Calculated properties

vdW-DF2 predicts that Sn6SSeTe4 (space group P-3m1) has a volume per atom of 34.4 Å³/atom.
TASK predicts that SmCuO3 (space group Pm-3m) has a N(E) within ~0.2 eV of EF of 1.390 states/eV per atom, a spin polarization around the Fermi energy of 85.73 % and a maximum local spin moment of 5.054 Bohr magnetons.
DFT-PBEsol gives orthorhombic tridymite (SiO2) (space group #20) (+1% [100] uniaxial strain) a volume per atom of 15.6 Å³/atom. In the lab, unstrained SiO2 (C2221) shows a volume of 15.08 Å³/atom (diffraction).
rev-vdW-DF2 predicts that ZrSe3 (space group P21/m) (+1.5% shear strain between [010] and [100]) has an E_strain of 0.398 meV atom⁻¹ and a shear stress τ of 0.352 GPa.
AM05 predicts that Mg3HgSe2Te2 (space group Amm2) (remark: doubtful: it includes the strain energy of another functional's geometry) has an E_f of -0.80 eV per atom.
HSEsol predicts that Sc5Ag4Li (space group #123) has a theoretical bandgap of 0.00 eV.
DFT (r2SCAN) gives orthorhombic CaF2 a mh* (harmonic average over directions) of 2.263 m₀, an isotropic shear modulus μ (Hill approximation) of 36.32 GPa, an E_VRH of 95.72 GPa, a ν (Hill average) of 0.318, an aggregate compressional wave velocity VP of 6.231 km/s and a S-wave velocity of the polycrystalline material of 3.220 km/s. Measurements on CaF2 (Fm-3m) find a shear modulus of 42.7 GPa, a Young's modulus of 98.6 GPa and a Poisson's ratio of 0.28 (polycrystal, hot forged). Measurements on CaF2 (fluorite, Fm-3m) find a longitudinal speed of sound of 6.667 km/s (298 K, Hill average of single-crystal constants, pulse ultrasonic) and a transverse speed of sound of 3.665 km/s (295.5 K, Hill average of single-crystal constants, pulse ultrasonic).
r²SCAN+D3(BJ) predicts that CuSeF (space group #12) has an E_f of -0.73 eV per atom.
HSE06+D3(BJ) predicts that Sb4Se3 (space group #166) (-1.5% (0001) biaxial strain) has a volume per atom of 26.0 Å³/atom.
r²SCAN+SOC predicts that Au3Cu7 (space group C2/m) (-1.2% uniaxial strain along [100]) has a theoretical bandgap of 0.00 eV.
DFT-PBEsol gives Cs2FeF5 (space group #123) a S-wave velocity of the polycrystalline material of 1.797 km/s and a ΘD (elastic) of 214.6 K.
TASK gives VSe (space group #194) ((0001) plane strained biaxially by +2%, remaining dimensions unchanged) (remark: not the ground state) a N(E) within ~0.2 eV of EF of 0.201 states/eV per atom, a Fermi-surface average of vF of 1.657 10⁵ m/s, a spin polarization around the Fermi energy of 100 % and a maximum local spin moment of 2.798 Bohr magnetons.